Within r2SCAN+D3, rock-salt TiC (space group Fm-3m) is found to have an elastic constant C33 of 554 GPa, an elastic constant C44 of 191 GPa and an elastic constant C66 of 191 GPa. When it is measured, the C44 is 178 GPa (single crystal, 298 K). ThSi2 (space group P6/mmm) was studied in SCAN, where its a-axis length equals 4.088 angstrom and its c-axis lattice parameter equals 4.176 angstrom. In the lab, it shows a = 4.136, c = 4.126 Å (AlB2 type, high-temperature phase). C15 Cr2Zr (space group Fd-3m, cubic) was studied in PBE+D3, where its net magnetization equals 0.0 μB/atom. Within G0W0 from r2SCAN, InP2Se6Tl (space group P-1, triclinic) (at the r2SCAN+rVV10 geometry) is found to have a theoretical bandgap energy of 2.5 eV. Within PET-OMATPES (a learned potential that was trained on r2SCAN), at its own relaxed structure and not DFT's, thorianite (O2Th) is found to have a formation enthalpy of -4.2 eV atom⁻¹. Measurements on it find a formation enthalpy of -1226.4 kJ/mol (fluorite, 298 K, combustion calorimetry). Within revPBE+D3, CrP4 (space group C2/c, monoclinic) is found to have a V/N of 14 Å3/atom. Fe2Ge3 (space group P-4c2, tetragonal) was studied in B3LYP, where its net magnetization equals 0.0 μB/atom. Within vdW-DF-cx, Ba2NiO6W (space group Fm-3m, cubic) is found to have an a-axis length of 8.026 angstrom. Measurements on Ba2NiO6W (Fm-3m) find a = 8.066 Å (diffraction). Within LAK, rhombohedral perovskite Br3CsGe is found to have an a-axis length of 7.952 angstrom and a c-axis lattice parameter of 10.304 angstrom. As measured, Br3CsGe (R3m) has a = 7.905, c = 9.976 Å (powder X-ray diffraction). Within DFT-LDA, L12 Al3Sc (space group Pm-3m, cubic) is found to have an elastic constant C33 of 200 GPa, an elastic constant C44 of 80.1 GPa and an elastic constant C66 of 80.1 GPa. BNi3 (space group Pnma, orthorhombic) was studied in LAK, where its V/N equals 10 Å3/atom. When BNi3 (Pnma) is measured, the volume is 9.48 Å³/atom (293 K, diffraction). L12 Pt3Y was studied in LAK, where its a-axis length equals 4.165 angstrom. Experiment gives Pt3Y (Pm-3m) a = 4.076 Å.